DFT results

compound & symmetry & case & method & remark & result & experimental value \\
\hline
WSiC2 & P63mc, no. 186 & (11-20) slab, 4.6 Å slab & r²SCAN+SOC & - & mean density of states in a window of roughly ±0.2 eV centred on E_F 0.229 states/eV per atom & - \\
Mg5Cd & C2/m & (010) surface, 9.5 Å film & DFT (PBE) & - & mean density of states in a window of roughly ±0.2 eV centred on E_F 0.453 states/eV per atom & - \\
Sn3GeS4Se4 & P-3m1, no. 164 & neutral Kr_i defect, vs. pure elements, 36 atoms/cell & SevenNet-0+D3(BJ) (machine-learned potential) & - & defect formation enthalpy ΔH_f 2.31 eV & - \\
YNi2Ge2 & I4/mmm, no. 139 & (1 0 0) slab, 4.1 Å slab & DFT (PBE) & - & mean density of states in a window of roughly ±0.2 eV centred on E_F 0.677 states/eV per atom & - \\
ScAlTa2O8 & Imm2 & F substituting for O (site 1 of 4), 1 in 24 & RPBE & doubtful & net spin magnetic moment per cell 0.000 μB; largest local spin magnetic moment μ_spin 0.000 μB & - \\
zinc-blende boron antimonide & - & (1 1 0) slab, 3.7 Å slab & r2SCAN meta-GGA & - & IP 5.03 eV & - \\
orthorhombic tridymite (silicon dioxide) & C2221, no. 20 & (1 1 0) slab, 13.2 Å slab & HSE06@PBE & - & IP 7.86 eV & SiO2 (amorphous): ionisation energy 9.4 eV \\
α-PbO2-type titania & - & neutral He_i defect, supercell size: 24 atoms & HSE06 hybrid DFT & - & computed widest band gap in the vicinity of the Fermi level 4.095 eV; computed gap between the highest occupied and lowest unoccupied levels 4.095 eV & TiO2 (Pbcn): band gap 3.18 eV (powder, nanostructure, valence-loss EELS and UV-VIS diffuse reflectance) \\
InGa4Al3Sb6As2 & Pm, no. 6 & - & DFT (PBEsol) & - & computed gap between the highest occupied and lowest unoccupied levels 0.047 eV & - \\
MgZnO2 & R-3m, no. 166 & neutral V_Zn defect, biaxial ε_∥ = -1.6% in (0001) ({111} in cubic indices), 28 atoms/cell & DFT (PBE) & doubtful: the moment doesn't fit the electron count, so bands are partly filled on this k-mesh & net spin magnetic moment per cell 1.286 μB; largest local spin magnetic moment μ_spin 0.089 μB & - \\
MgHg2Zn3S6 & Cm, no. 8 & Cd_Zn defect (site 3 of 3), 1 out of 6 & r2SCAN meta-GGA & - & computed widest band gap in the vicinity of the Fermi level 1.430 eV; computed gap between the highest occupied and lowest unoccupied levels 1.430 eV & - \\
TiC2O6 & C222 & - & DFT (PBE) & - & electron effective mass 1.95 mₑ & - \\
CaPd2Ge2 & I4/mmm, no. 139 & - & optB88-vdW & - & mean density of states in a window of roughly ±0.2 eV centred on E_F 0.541 states/eV per atom & - \\
Ta2MoCN2 & Pm, no. 6 & - & PET-OMat-S (machine-learned potential) & - & volume 10.8 Å³/atom & - \\
Al8P3As5 & Cm, no. 8 & - & PBE+D3(BJ) & - & computed widest band gap in the vicinity of the Fermi level 1.433 eV; computed gap between the highest occupied and lowest unoccupied levels 1.433 eV & - \\
cristobalite-like germanium diselenide & I-42d, no. 122 & (1 1 0) slab, 10.2 Å slab & r2SCAN meta-GGA & doubtful: it includes the strain energy of another functional's geometry & specific surface energy 0.49 J/m^2 & - \\